Calculated properties

[LDA] HgTl2C2 in P-3m1: near-Fermi-level density of states (DOS, window half-width ≈ 0.2 eV) = 0.540 states/eV per atom
[SevenNet-0 (machine-learned potential)] tetragonal AgNiSi4 in P4/mmm, no. 123, -3% biaxial strain in the (001) plane: strain energy per atom = 7.620 meV per atom, average in-plane stress (σ_xx + σ_yy)/2 (tensile > 0) = -2.611 GPa
[PBE] tetragonal As2EuNi2 in I4/mmm, no. 139, -0.8% biaxial strain in the (001) plane: length of lattice vector a = 4.076 angstrom, lattice parameter c = 10.23 angstrom, ρ_calc = 8.190 g/cm^3, average nearest-neighbor distance ⟨d_NN⟩ = 2.531 angstrom, minimum distance from As to its nearest neighbors = 2.367 angstrom, first-shell As bond distance (max.) = 2.367 angstrom [lab value: unstrained As2EuNi2 (tetragonal ThCr2Si2-type, I4/mmm): a = 4.114, c = 10.091 Å (single crystal, 300 K, diffraction)]
[revTPSS] BaMgTi2O6 in Pmm2 (remark: doubtful): effective mass of electrons = 1.01 m₀
[PBE] cubic BiLi3: atomic volume = 18.9 Å^3/atom
[PBEsol] trigonal Al2As2GaP in P3m1, no. 156, at 1 GPa: relative volume change = -1.272 %
[PBE+U] ordered Hf0.5Ti0.5AsBr, nanosheet, +4% biaxial strain in its plane (remark: doubtful): ionisation energy = 5.42 eV
[r2SCAN] orthorhombic Al2LaO6Y in Imm2, no. 44: θ_D from the mean sound velocity = 684.7 K
[CHGNet 0.3.0 (machine-learned potential)] SrFe2ZrO6 in R32: lowest optical phonon frequency at Γ (imaginary shown as negative) = -265.6 cm-1
[PBE] monoclinic Hf2Si3Ti2V in Pm, no. 6: magnetization M = 0.08 μ_B/atom
[HSE06@PBE] hexagonal Cd2MgS3 in P63mc, no. 186, at 1.5 GPa: theoretical E_gap = 2.64 eV
[PBE] OPb, nanosheet, +1% uniaxial strain along a shortest lattice vector: theoretical minimum direct energy gap = 2.511 eV
[PBEsol] tetragonal ordered In0.5Al0.5P in P-4m2, no. 115, -3% uniaxial strain along [001]: direction-averaged hole mass m_h (harmonic mean) = 0.252 m₀, strain energy per atom = 4.054 meV per atom, tension-positive uniaxial stress = -1.823 GPa
[MACE-MPA-0 (machine-learned potential)] rhombohedral AlBiInP in R3m, no. 160, on the lattice of InAlPSb: lowest optical phonon frequency at Γ (imaginary shown as negative) = 42.69 cm-1
[HSE06@PBE] MoO3, sheet: EA = 6.10 eV
[LDA] BiBrInP, nanosheet, +1% biaxial strain in its plane (remark: without LO-TO splitting): ω_max(Γ) = 255 cm-1
[PBEsol] stannite Cu2FeS4Sn: magnetization M = 0.49 μ_B/atom
[MACE-MPA-0 (machine-learned potential)] double perovskite La2LiO6Ru, -0.75% uniaxial strain along [010] (remark: not the ground state): strain energy per atom = 0.130 meV per atom, tension-positive uniaxial stress = -0.460 GPa
[GLLB-SC] rocksalt CaS in Fm-3m, no. 225, +1% uniaxial strain along [001]: theoretical E_gap = 4.77 eV [lab value: unstrained CaS (Fm-3m): band gap = 4.41 eV]
[PBEsol] rhombohedral C5Nb2Si3 in R3m, no. 160, +2% uniaxial strain along [0001], other dimensions held: average nearest-neighbor distance ⟨d_NN⟩ = 1.951 angstrom, minimum distance from C to its nearest neighbors = 1.900 angstrom, first-shell C bond distance (max.) = 2.188 angstrom
[rigid-ion Morse (force field)] TiGeO4 in F-43m, at 3 GPa: atomic volume = 21.4 Å^3/atom
[PBEsol] O2Pt, nanosheet: ionisation energy = 6.90 eV
[PBE] hexagonal Co5CuRu in P-6m2, no. 187: length of lattice vector a = 2.556 angstrom, lattice parameter c = 28.54 angstrom, ρ_calc = 9.450 g/cm^3, average nearest-neighbor distance ⟨d_NN⟩ = 2.487 angstrom, minimum distance from Co to its nearest neighbors = 2.434 angstrom, first-shell Co bond distance (max.) = 2.572 angstrom
[MACE-MPA-0 (machine-learned potential)] AlInGa4P4As2 in Cm, -2% biaxial strain in the (100) plane: atomic volume = 22.0 Å^3/atom
[CHGNet 0.3.0+D3(BJ) (machine-learned potential)] monoclinic HfLi5P3 in C2/c, no. 15, -0.8% biaxial strain in the (001) plane: strain energy per atom = 0.492 meV per atom, average in-plane stress (σ_xx + σ_yy)/2 (tensile > 0) = -0.524 GPa
[PBEsol] FIPb, nanosheet, -1.5% biaxial strain in its plane: strain energy per atom = 3.108 meV per atom, mean in-plane stress (σ_xx + σ_yy)/2 (negative in compression) = -0.951 N/m
[PBE] Mg2LuCo9 in P63/mmc: largest atomic spin magnetic moment = 1.540 Bohr magnetons
[LDA] rock-salt VN in Fm-3m: atomic volume = 8.3 Å^3/atom [lab value: volume = 8.77 Å³/atom (diffraction)]
[r2SCAN+D3(BJ)] orthorhombic As2CdGa2 in Cmmm, no. 65, at 6 GPa (remark: doubtful): near-Fermi-level density of states (DOS, window half-width ≈ 0.2 eV) = 0.349 states/eV per atom
[LDA] orthorhombic AgCu3O2 in Cmce, no. 64, -2% biaxial strain in the (001) plane: effective mass of electrons = 0.81 m₀
[rev-vdW-DF2] WO2 in P63/mmc: lowest optical phonon frequency at Γ (imaginary shown as negative) = 20.41 cm-1
[HSE06@PBE] monoclinic BiS3Sb in Cc, no. 9: theoretical E_gap = 2.02 eV